DFT-HSE06 run on monoclinic AlGa3N4 (space group Cm) finished: calculated band gap = 3.7 eV; vs experiment: AlGa3N4 (alloy, P63mc): band gap 3.95 eV (film, 106 nm, 300 K, spectroscopic ellipsometry)
DFT-HSE06 run on orthorhombic BaNiS3U (space group Cmcm) finished: calculated band gap = 1.0 eV